First-principles data

TiMoC (No. 160) / MACE-MPA-0 (machine-learned potential) / volume 12 Å³ per atom
wurtzite cadmium sulfide (No. 186) / PBEsol / volume 25 Å³ per atom [measured: volume 25.12 Å³/atom (diffraction)]
Ba₂PdO₃ (No. 71) / WC / volume 17 Å³ per atom [measured: volume 17.39 Å³/atom (diffraction)]
α-titanium (No. 194) / r2SCAN / volume 17 Å³ per atom [measured: volume 17.66 Å³/atom (diffraction)]
Mg3ZnO4 (P4/mmm), -1.6% biaxial strain in the (001) plane / r2SCAN / volume 9 Å³ per atom
Pb₂SnS₂Se (No. 139), +1.5% biaxial strain in the (001) plane / LDA / volume 25 Å³ per atom
SrCa₂NBi (No. 123) / PBEsol / volume 25 Å³ per atom
RbTlO₂ (No. 166) / PET-OMAD-S (machine-learned potential) / volume 17 Å³ per atom
YGa₂ (No. 191), at 1 GPa / PET-OMat-S (machine-learned potential) / volume 21 Å³ per atom [measured: YGa2 (P6/mmm) at ambient pressure: volume 21.10 Å³/atom (diffraction)]
rock-salt ZrN (Fm-3m), at 10 GPa / PET-OMAD-S (machine-learned potential) / volume 11 Å³ per atom [measured: ZrN (Fm-3m) at ambient pressure: volume 11.99 Å³/atom (diffraction)]
ZrSiC2 (R3m), +0.75% uniaxial strain along [0001] / SevenNet-l3i5 (machine-learned potential) / volume 14 Å³ per atom
hexagonal lithium peroxide / PBEsol / volume 8 Å³ per atom [measured: volume 8.37 Å³/atom (diffraction)]